Mg5TeSe4 [I-4, #82] by r2SCAN meta-GGA -> mass per unit volume 3.41 g/cm³, signed distance to the hull of all other phases (positive above) 13 meV/atom, atomization energy per atom 3.47 eV/atom
Mn5O8 [C2/m, #12] by HSE06 (on a learned potential's structures, which DFT didn't relax again where its forces were small, with any size correction from that potential's own relaxations, and in HSE06's lattice) -> copper interstitial migration energy along the most favorable pathway (HSE06) 0.199 eV
CaSiO3 [P21/c, #14] by QSGW -> smallest direct gap from quasiparticle self-consistent GW 9.49 eV
Rh48RuW23 [Pm, #6] by r2SCAN meta-GGA -> formation energy -0.25 eV/atom
Sr2As2O7 (110) [C2/m, #12] by G0W0 from r2SCAN, with the vacuum from r2SCAN -> E_vac − E_CBM (G0W0, most stable face) 1.10 eV, IP (G0W0, most stable surface) 7.99 eV
Y2HfS5 [Pnma] by HSE06 hybrid DFT -> calculated band gap E_g 2.03 eV
BiSc2Te (10-10) [P63/mmc, #194] by r2SCAN meta-GGA -> vacuum work function 3.88 eV
Y3ScO6 [R-3], neutral O vacancy by r2SCAN meta-GGA -> total magnetic moment difference (cell with one vacancy minus perfect cell) 0.00 μB
Cu4Ce3Ge4 (011) [Immm, #71] by r2SCAN meta-GGA -> surface energy γ 1.14 J/m2
α-Al2BaGe2 by r2SCAN+rVV10 -> mass per unit volume 4.69 g/cm³, signed distance to the hull of all other phases (positive above) -120 meV/atom, atomization energy per atom 4.07 eV/atom, density of states at the Fermi level 0.06 per eV per atom
HgMgSe2 [Pmn21, #31] by r2SCAN meta-GGA -> formation energy -0.85 eV/atom
KV3O7 [C2/m], element: V by PBEsol+U+V -> average Hubbard interaction ⟨U⟩ by the linear-response (LR) method 6.46 eV, mean extended Hubbard parameter V for metal–ligand pairs (linear response) 1.20 eV, d-orbital contribution to the valence band maximum from PBEsol+U+V 42 %
ZrSc2N3 (110) [I4/mmm, #139] by RPBE -> DFT-RPBE adsorption energy E_ads of N 0.99 eV
Ti6Ba2O13 [C2/m, #12] by r2SCAN meta-GGA -> elongation of the Wulff shape 1, particle flatness (Wulff model) 1.213, percentage of total facet area from the dominant form in the equilibrium morphology 21 %, Wulff-shape surface energy Σγ_hkl A_hkl/ΣA_hkl 0.97 J/m2, E_f of a 5 nm nanoparticle -3.262 eV/atom, sphericity of the Wulff shape 0.91
Al2Fe3V (11-20) [P-3m1, #164], slab: large by RPBE -> DFT-RPBE adsorption energy E_ads of O -1.36 eV
cubic Laves phase Pt2Pr (311) by r2SCAN meta-GGA -> surface energy γ 1.49 J/m2
SnTiO4 (010) [P2/c, #13] by r2SCAN meta-GGA -> surface energy γ 1.36 J/m2
211 MAX phase AlNb2C (0001) by r2SCAN meta-GGA (remark: on the Nb side of (0001), next to Nb) -> H2O dissociated-state energy with the fragments next to each other (r2SCAN meta-GGA) -2.90 eV
Zr2CS MAX phase (0001) [P63/mmc, #194] by RPA, on RPBE's structures -> E_ads^RPA(CO) -2.32 eV
Cu2ZnSiTeSe3 [Cm] by HSE06+D3 -> cell volume per atom 21.7 Å³ per atom
TaTiLuO6 (031) [P21/c, #14] by r2SCAN meta-GGA -> surface energy γ 1.33 J/m2
Ti4O5 [I4/m, #87] by r2SCAN+rVV10 -> mass per unit volume 5.04 g/cm³, signed distance to the hull of all other phases (positive above) 65 meV/atom, atomization energy per atom 6.78 eV/atom, density of states at the Fermi level 0.38 per eV per atom
Mg5Rh2 [P63/mmc] by revTPSS -> cell volume per atom 18.1 Å³ per atom; vs experiment: volume = 18.09 Å³/atom (diffraction)
CuBC4N4 [P-43m, #215] by r2SCAN meta-GGA -> r2SCAN electronic dielectric constant 3.00